Calculated properties

Crystal & Symmetry & Case & Functional & Remark & V/N [A^3/atom] & lab value \\
\hline
Pb4SSe2Te & R3m & +1.5% biaxial strain in the (11-20) plane & PET-OMat-S (machine-learned potential) & - & 31.1 & - \\
La3YO6 & Cm & - & HISS & - & 15.6 & - \\
Nb₂PdS₄Se₂ & C2/m & -1% uniaxial strain along [010] & HSE06+D3(BJ) & - & 18.6 & - \\
InGaPSb & Pmm2 & - & HSE06 hybrid DFT & - & 27.1 & - \\
MgGeP2O8 & C2/m & - & SCAN+rVV10 & - & 10.2 & - \\
Be2SSe & P-4m2 & at 1.5 GPa & SCAN & - & 15.5 & - \\
Cs2RbGaF6 & Fm-3m & - & r2SCAN meta-GGA & - & 19.2 & - \\
Ac2NOCl & I-4m2 & - & DFT (PBEsol) & - & 23.2 & - \\
PbF₄ & I4/mmm & +1.5% biaxial strain in the (001) plane & DFT-LDA & - & 13.5 & unstrained PbF4 (I4/mmm): volume = 14.48 Å³/atom (diffraction) \\
PtZnC4N4 & P42/mcm & - & r2SCAN meta-GGA & - & 19.3 & - \\
CaO & Pm3̄m & - & PBEsol+D3(BJ) & - & 11.7 & CaO (Fm-3m): volume = 13.92 Å³/atom (300 K, diffraction) \\
Ag₂GeS₃ & Cmc2₁ & - & SevenNet-0 (machine-learned potential) & - & 23.0 & volume = 22.06 Å³/atom (diffraction) \\
CaAg2S2 & P-3m1 & - & PET-OMAD-S+D3(BJ) (machine-learned potential) & - & 18.9 & - \\
Ta₆O & C2/m & +1.2% biaxial strain in the (001) plane & DFT (PBEsol) & - & 16.2 & - \\
TaCr₅ & P6/mmm & - & HSE06 hybrid DFT & - & 12.8 & - \\
CS₂ & Cmce & at 3 GPa & rev-vdW-DF2 & - & 20.1 & - \\
hexagonal diamond Si & P6₃/mmc & +3% biaxial strain in the (10-10) plane & r2SCAN meta-GGA & - & 21.1 & unstrained Si (Fd-3m): volume = 20.02 Å³/atom (diffraction) \\
CrWTa₄ & P4/mmm & - & DFT (PBEsol) & - & 16.2 & - \\
Cd₂Si₂PSb₃ & C2 & - & r2SCAN meta-GGA & - & 27.8 & - \\
PbCdSe2 & P4/nmm & - & r2SCAN meta-GGA & - & 26.5 & - \\
Al₃CuAg₂ & P3̄m1 & - & rSCAN & - & 15.3 & - \\
CuAg₂PSe₄ & I4̄ & - & DFT-LDA & - & 22.0 & - \\
ZrY₂P₃ & I4/mmm & - & BEEF-vdW & - & 21.1 & - \\
NiRhIrZr & Pmmm & - & DFT-LDA & - & 14.1 & - \\
BaSiF₆ & Fm3̄m & - & PET-MAD-S 1.6+D3(BJ) (machine-learned potential) & - & 19.6 & BaSiF6 (R-3m): volume = 13.08 Å³/atom (diffraction) \\
HfCo₂Si₂ & I4/mmm & - & TM & - & 13.0 & - \\
Al₃Ga₂InSb₆ & P3m1 & at 4 GPa & HSE06 hybrid DFT & - & 28.2 & - \\
LuCaSe₂ & R3̄m & - & BEEF-vdW & - & 24.6 & - \\
TlNaSe₂ & R3̄m & - & PET-OMat-S (machine-learned potential) & - & 26.4 & - \\
Pt8NiAg & P2/m & - & r2SCAN meta-GGA & doubtful & 15.1 & - \\
Hg₂CdSe₃ & Cmc2₁ & - & Stillinger-Weber (force field) & - & 28.0 & - \\
V₂TiS₃Se₃ & P3m1 & - & rVV10 & - & 20.0 & - \\